half-Heusler IrTiSb in F4̄3m | PBEsol | Poisson's ratio (Hill) 0.327 | polycrystalline longitudinal elastic wave velocity vl 4.999 km/s | transverse elastic wave velocity in the polycrystal 2.536 km/s | θD from the mean sound velocity 317.3 K
CaTiPd₂ intermetallic in P4/mmm | HSE12 | density of states within about 0.2 eV of the Fermi energy 0.493 states/eV per atom
Ca₂Ag₃Au intermetallic in R3̄m | v2-sregTM | density of states within about 0.2 eV of the Fermi energy 0.606 states/eV per atom
Ta₃In intermetallic in P4/mmm, uniaxial [001] strain of +2.4%, laterally clamped | PBEsol | basal-plane resistivity due to electron-phonon scattering at 300 K 22.26 micro-ohm cm | phonon resistivity ρph parallel to c at T = 300 K 58.10 micro-ohm cm | electron-phonon interaction constant lambda 0.325 | electron mean free path λ (300 K) 6.440 nm
Mg₃Te₂S in Cc, -0.75% (001) biaxial strain | r2SCAN | longest Mg–neighbour distance in the first coordination sphere 2.800 Å | out-of-plane strain ε⊥ for the (001) orientation 0.574 %
SnPbSSe in P2₁/m | LAK (remark: doubtful: it includes the strain energy of another functional's geometry) | ΔEf -0.54 eV/atom
InHBr in Immm | LDA (remark: doubtful: it includes the strain energy of another functional's geometry) | ΔEf -0.51 eV/atom
cobalt iodide CoI₃ in R3̄, under an applied pressure of 6 GPa | rVV10 | minimum optical phonon frequency ω_min at the Γ point (imaginary modes negative) 71.73 cm^-1
tantalum niobium vanadium nitride TaNbVN₃ in Amm2 | vdW-DF3-opt1 (remark: doubtful: it includes the strain energy of another functional's geometry) | ΔEf -1.39 eV/atom
WNi₄ intermetallic in I4/mmm | LAK (remark: doubtful: it includes the strain energy of another functional's geometry) | ΔEf 0.15 eV/atom
Ag3AuSe2 in R32, +2% uniaxial strain along [11-20], other dimensions held | optB86b-vdW | density of states within about 0.2 eV of the Fermi energy 0.066 states/eV per atom
Zr₃ZnIn₂ intermetallic in P4/mmm | r2SCAN+SOC | mean atomic volume 20.7 Å3/atom
AlN in Fm-3m, -1% biaxial strain in the (110) plane | PET-OMAD-S+D3(BJ) (machine-learned potential) | average lattice thermal conductivity at 300 K 98.58 W/(m·K) | orientation-averaged phonon thermal conductivity at 300 K for isotopically pure material 98.71 W/(m·K) [measured: unstrained AlN (wurtzite, P63mc): thermal conductivity 2.5 W/(cm K), or 250 W/(m K) (single crystal, 300 K)]
GaAl₂As₂Bi in I4̄m2 | PET-MAD-S 1.6 (machine-learned potential) | C44 45.77 GPa | Poisson's ratio (Hill) 0.252 | polycrystalline longitudinal elastic wave velocity vl 4.471 km/s | transverse elastic wave velocity in the polycrystal 2.574 km/s | θD from the mean sound velocity 288.2 K
HgCdC4N4S4 in I-4, on the lattice of HgZnC4N4S4 | PBEsol (remark: without LO-TO splitting) | top zone-centre optical mode 2168 cm^-1 [measured: unstrained HgCdC4N4S4 (I-4): highest zone-centre phonon 2120 cm⁻¹ (FTIR absorption)]
In₇PAs₆ in R3m | r2SCAN+D4 (remark: doubtful: the gap is so narrow that the bands may be inverted) | average electron effective mass 0.02 m_0
calcium mercury antimonide CaHg₂Sb₂ in P3̄m1 | PBEsol | density of states within about 0.2 eV of the Fermi energy 0.156 states/eV per atom | C11 69.95 GPa | C12 43.47 GPa | C13 27.23 GPa | C33 59.91 GPa | C44 -0.85 GPa
KNa2H2F in Amm2 | r2SCAN | average electron effective mass 0.74 m_0
Mg2CdZnO4 in P-4m2 | MACE-MPA-0 (machine-learned potential) | C44 51.15 GPa | Poisson's ratio (Hill) 0.348 | polycrystalline longitudinal elastic wave velocity vl 5.787 km/s | transverse elastic wave velocity in the polycrystal 2.795 km/s | θD from the mean sound velocity 394.8 K
Be2STe in I-42d, +3.6% biaxial strain in the (001) plane | PET-OMat-S (machine-learned potential) | strain energy 16.84 meV per atom | mean in-plane stress (negative in compression) 3.972 GPa
CdI2-type silicon disulfide | BEEF-vdW | calculated direct band gap 2.113 eV
Al3InP2As2 in Pmm2 | PBEsol | isotropic shear modulus μ (Hill approximation) 38.30 GPa | Hill-averaged Young's modulus 98.11 GPa | Poisson's ratio (Hill) 0.281 | empirically estimated Vickers hardness 5.784 GPa | polycrystalline longitudinal elastic wave velocity vl 5.821 km/s
Cu₂MgSiSe₄ in I4̄2m | MACE-MPA-0 (machine-learned potential) | ΔEf -0.54 eV/atom
ScPdAg intermetallic in Fmm2 | r2SCAN-L | mean atomic volume 17.9 Å3/atom